formula & symmetry & case & theory & remark & result & measured \\
\hline
InAgPCl & P3m1 & +4.5% biaxial strain in the (10-10) plane & PBE & - & strain energy 16.94 meV per atom; average of the two in-plane principal stresses (tension taken as positive) 1.325 GPa & - \\
cubic SrTiO3 & Pm-3m & +0.5% uniaxial strain along [111] & LDA & without LO-TO splitting & ω$_{max}$(Γ) 557 cm-1 & unstrained SrTiO3 (cubic perovskite, Pm-3m): highest zone-centre phonon = 544 cm⁻¹ (single crystal, 300 K, infrared ellipsometry) \\
NiAs & P6$_3$/mmc & on the lattice of MnAs & PBE & - & mean distance to the closest neighbouring atom 2.524 angstrom; ⟨d$_{NN}$⟩ (Ni site, 8-fold coordination) 2.581 angstrom & - \\
AlBiO$_3$ & R3m & +0.75% uniaxial strain along [11-20] & PET-OMat-S (machine-learned potential) & - & average volume per atom 11.5 Å^3/atom & - \\
HInO$_2$ & Pmn2$_1$ & - & HSE06@PBE & - & calculated band gap E$_g$ 3.58 eV & optical gap = 3.7 eV (at an unstated temperature, by diffuse reflectance, on a powder) \\
PtNi3Si4 & Cmmm & on the lattice of PtNi3Al4 & LAK & - & calculated band gap E$_g$ 0.00 eV & - \\
zinc-blende GaAs & F-43m & +1.2% biaxial strain in the (110) plane & GFN1-xTB (tight binding) & - & strain energy 2.338 meV per atom; average of the two in-plane principal stresses (tension taken as positive) 1.294 GPa & - \\
TiHfO$_4$ & P2$_1$/m & - & PBEsol & - & a 5.605 angstrom; cell length b 3.339 angstrom; unit-cell edge length c 7.181 angstrom; mass density 7.634 g/cm3; mean distance to the closest neighbouring atom 1.970 angstrom; conventional unit-cell parameter β 110.0 degrees & TiHfO4 (Pbcn): density = 7.21 g/cm³ \\
PbVCs$_2$Cl$_6$ & Fm$\bar{3}$m & - & HSE06 & - & total magnetic moment per atom 0.30 μB/atom & - \\
Sn$_3$Ge$_5$C$_2$ & Imm2 & -3% biaxial strain in the (001) plane & PBE & - & maximum first-shell Ge–neighbour separation r$_{max}$ 2.621 angstrom; out-of-plane strain normal to (001) 3.000 % & - \\
AlCu & P$\bar{6}$m2 & - & PBE & - & electronic DOS in a window of about ±0.2 eV centered on the Fermi energy 0.249 states/eV per atom; mean magnitude of the group velocity on the Fermi surface 8.407 10⁵ m/s; polarization-averaged intraband plasma energy 6.383 eV; ħω_p,ab 6.375 eV; ħω_p,c 6.399 eV; ρ × λ (directional average) 12.36 10⁻¹⁶ Ω m² & - \\
InBP$_2$ & R3m & at 6 GPa & PBEsol & - & total DOS at the Fermi energy 0.231 states/eV per atom; mean magnitude of the group velocity on the Fermi surface 5.126 10⁵ m/s & - \\